Formula  Space group  System  Theory  Remark  Result  measured
α-SnS  -  under 3 GPa  optB86b-vdW  -  volume per atom 22.7 Å3/atom  SnS (Pnma) at ambient pressure: volume = 24.54 Å³/atom (diffraction)
MgCdSe2  P-4m2, tetragonal  -  r2SCAN meta-GGA  -  bulk elastic modulus 51 GPa  -
KAgTe  P4/nmm, tetragonal  -  PET-OMAD-S (machine-learned potential)  -  modulus of rigidity (Hill average) 13.41 GPa; Young's modulus E in the Hill approximation 34.09 GPa; elastic modulus C11 50.62 GPa; elastic modulus C12 8.86 GPa; elastic modulus C13 16.85 GPa; elastic modulus C33 37.20 GPa  -
A-type Y2O3  P-3m1  -  HSE06 hybrid DFT  -  computed direct gap E_g,dir 5.950 eV  Y2O3 (Ia-3): band gap = 5.6 eV (approximate value)
Ba2IrO4  I4/mmm, tetragonal  sheared by +1.2% between the [100] and [001] axes  WC  -  computed E_gap 0.00 eV  Ba2IrO4 (I4/mmm): band gap = 0.11 eV (film, 295 K, optical absorption edge)
CaMg7Se8  F-43m, cubic  -  PBEsol+D3(BJ)  -  computed E_gap 2.66 eV  -
LaRhNiP2  I-4m2, tetragonal  -  PBEsol+DMFT  -  computed E_gap 0.00 eV  -
TiTa2Nb3  P4/mmm, tetragonal  -  r²SCAN+SOC  -  volume per atom 17.9 Å3/atom  -
HfInTe2  R-3m  -  SevenNet-l3i5 (machine-learned potential)  -  wavenumber of the lowest-lying optical phonon at the Brillouin zone centre (negative if imaginary) 15.41 1/cm  -
CrRu3  Pm-3m, cubic  -  r2SCAN meta-GGA  doubtful: the cells may be in different spin or electronic states, so their differences needn't come from the stated change  maximum zone-centre vibrational frequency of the computational cell 257.0 1/cm  -
BaOs2O6  P-31m, trigonal  -  WC  -  density of states within about 0.2 eV of the Fermi energy 0.530 states/eV per atom  -
LaPdMnGe2  I-4m2, tetragonal  ε_biax = +2% in the (110) plane  GGA-PBEsol  -  volume per atom 19.1 Å3/atom  -
ZrGeO4  Cmmm  at 2 GPa  HSE06 hybrid DFT  -  maximum first-shell bond length around germanium 1.950 Å; relative volume change -0.846 %  -
Zr2CN  Pnnm, orthorhombic  -  HSEsol  -  volume per atom 12.2 Å3/atom  -
MgLu3O  Pm-3m  -  MACE-MPA-0 (machine-learned potential)  -  formation energy from the elements -1.25 eV/atom  -
PbTa2O6  P4/mmm  +1.5% uniaxial strain along [001]  r2SCAN meta-GGA  without LO-TO splitting  maximum zone-center phonon frequency (no LO-TO splitting) 849 1/cm  -